PBEsol run on hexagonal CoW (space group P-6m2, #187) finished: calculated E_gap = 0.00 eV
PBEsol run on orthorhombic Al7CoTi4 (space group Pmmm, #47) (remark: not the ground state) finished: calculated E_gap = 0.00 eV
rSCAN run on trigonal Sn3Se4Te2 (space group P-3m1, #164) finished: calculated E_gap = 0.00 eV
r²SCAN run on 2H-SiC, +2% biaxial strain in the (0001) plane, other dimensions held finished: calculated E_gap = 2.82 eV; vs measured: unstrained SiC (2H, P63mc): band gap 3.3 eV
HSE06 run on cubic SnTiBa2O6 (space group Fm-3m, #225) finished: calculated E_gap = 4.30 eV
GLLB-SC run on cubic ordered In0.25Al0.75As (space group P-43m, #215), +2.25% uniaxial strain along [001] finished: calculated E_gap = 2.01 eV
PBEsol0 run on trigonal Sc2Ge2Te5 (space group P-3m1, #164), +1% uniaxial strain along [1-100], other dimensions held finished: calculated E_gap = 1.68 eV
PBE run on trigonal AlGaAsSb (space group P3m1, #156) finished: calculated E_gap = 0.00 eV
HSE06@PBE run on Li2NbSbO6 (space group R-3), on the lattice of Li2NbBiO6 finished: calculated E_gap = 3.88 eV
PBE0 run on trigonal Te (space group P3121), +1.5% uniaxial strain along [11-20] (remark: doubtful: the step to a band edge, which was taken from another method's bands, may not hold here) finished: calculated E_gap = 1.01 eV; vs measured: unstrained Te (P3121): band gap 0.32 eV (298 K)
LAK run on Ta2F (space group C2/m) finished: calculated E_gap = 0.00 eV
PBEsol run on hexagonal CaLiP (space group P-62m, #189), -1% biaxial strain in the (0001) plane finished: calculated E_gap = 1.26 eV
PBEsol run on orthorhombic TiWO4 (space group Imm2, #44) finished: calculated E_gap = 0.00 eV
PBE run on tetragonal PbHfCd2O6 (space group I4/m, #87), on the lattice of Cd2HfSnO6 finished: calculated E_gap = 0.78 eV
GLLB-SC run on ideal β-cristobalite GeO2 finished: calculated E_gap = 5.58 eV; vs measured: GeO2 (rutile, P42/mnm): band gap 4.68 eV
PBE run on zinc-blende CrSb finished: calculated E_gap = 0.00 eV; vs measured: CrSb (P63/mmc): band gap 0 eV (metallic, no gap)
HSEsol run on ScCu2GaO4 (space group P-3m1) finished: calculated E_gap = 2.51 eV
r²SCAN run on monoclinic ordered Sn0.25Ge0.75S (space group C2/m, #12), -3% biaxial strain in the (001) plane finished: calculated E_gap = 0.00 eV; vs measured: Sn0.25Ge0.75S (Pnma): band gap 1.4 eV (nanostructure, diffuse reflectance)
PBEsol run on cubic NiSrBaAsO6 (space group F-43m, #216), +3% uniaxial strain along [001] finished: calculated E_gap = 0.00 eV
PBE0 run on tetragonal rutile SnO2 finished: calculated E_gap = 3.41 eV; vs measured: band gap 3.5 eV (n-type electrode)
GW (G0W0@PBE) run on cubic perovskite SnMgO3 finished: calculated E_gap = 2.24 eV; vs measured: SnMgO3 (phase not stated): optical gap 3.38 eV (film, direct allowed, spray-deposited from 1:1 Mg:Sn solution, annealed at 500 C, Tauc plot)
PBE run on ReCuZnAl (space group P4mm), at 8 GPa finished: calculated E_gap = 0.00 eV
r2SCANh run on rhombohedral ordered AlAs0.75Sb0.25 (space group R3m, #160), at 8 GPa finished: calculated E_gap = 1.13 eV
SCAN run on hexagonal CdTe (space group P6_422, #181), +1% uniaxial strain along [0001] finished: calculated E_gap = 0.39 eV; vs measured: unstrained CdTe (cubic, F-43m): band gap 1.45 eV
HSE06@PBE run on rhombohedral NbTaLi2O6 (space group R3, #146), -1% biaxial strain in the (0001) plane finished: calculated E_gap = 5.46 eV
HSE06@PBE run on rhombohedral ordered Mg0.5Zn0.5O (space group R3m, #160), +1.2% uniaxial strain along [11-20] finished: calculated E_gap = 3.31 eV; vs measured: Mg0.5Zn0.5O (alloy, P63mc): band gap 4.5 eV (film)
r2SCANh run on Cu2Sc2S3Se (space group C2) finished: calculated E_gap = 1.96 eV
GW (G0W0@PBEsol) run on rutile TiO2 (space group P4_2/mnm, #136) (remark: doubtful: the step to a band edge, which was taken from another method's bands, may not hold here) finished: calculated E_gap = 3.25 eV; vs measured: band gap 3.05 eV (rutile, 298 K)
HSE06@PBE run on GaAl4N5 (space group Imm2) finished: calculated E_gap = 4.44 eV
LDA run on tetragonal TiBa2O4 (space group I4/mmm, #139) finished: calculated E_gap = 1.73 eV
HSE03 run on tetragonal ordered GeS0.5Se0.5 (space group P4/mmm, #123) (remark: doubtful: the step to a band edge, which was taken from another method's bands, may not hold here) finished: calculated E_gap = 0.00 eV; vs measured: GeS0.5Se0.5 (alloy, Pnma): band gap 1.38 eV (polarised absorption and photoreflectance)
AM05 run on monoclinic InSc6YN8 (space group C2/m, #12), at 9 GPa finished: calculated E_gap = 0.28 eV